DFT results

SbTeTh (space group P4/nmm, #129) / PBEsol / elastic stiffness constant C33 124.4 GPa / elastic stiffness constant C44 35.20 GPa / ν (Hill average) 0.306 / longitudinal wave speed c_L in a polycrystal 3.675 km s⁻¹ / polycrystalline shear wave velocity 1.941 km s⁻¹ / elastic-constant Debye temperature T_D 210.6 K
CuCdGaO3 (space group P3m1) / r²SCAN / unit-cell edge length a 3.065 Å / cell length c 8.221 Å / D_calc 7.292 g cm⁻³ / nearest-neighbor distance averaged over all atoms 2.100 Å / minimum first-shell distance around O 1.998 Å / longest O bond length in the first coordination shell 2.287 Å
zinc-blende InSb (space group F-43m, #216), at 2 gigapascals / r²SCAN / volume per atom 33.8 Å3/atom [measured: InSb (F-43m) at ambient pressure: volume = 33.98 Å³/atom (diffraction)]
BaO3P (space group P2_1/c, #14), uniaxial [100] strain of -1.5% / HSE06@PBE / theoretical lowest direct bandgap 6.665 eV
Al2CuTi (space group P4/mmm, #123) / PBEsol / volume per atom 14.3 Å3/atom
MoSi4W (space group P2, #3), (001)-plane biaxial strain: +3%, cell clamped out of plane / PBEsol (remark: doubtful) / energy relative to the unstrained structure 34.83 meV atom⁻¹
AsF6Rb (space group R-3, #148) / LDA / volume per atom 13.3 Å3/atom
Nb2P3Ta (space group P-6m2, #187) / PET-OMAD-S (machine-learned potential) / elastic stiffness constant C44 176.5 GPa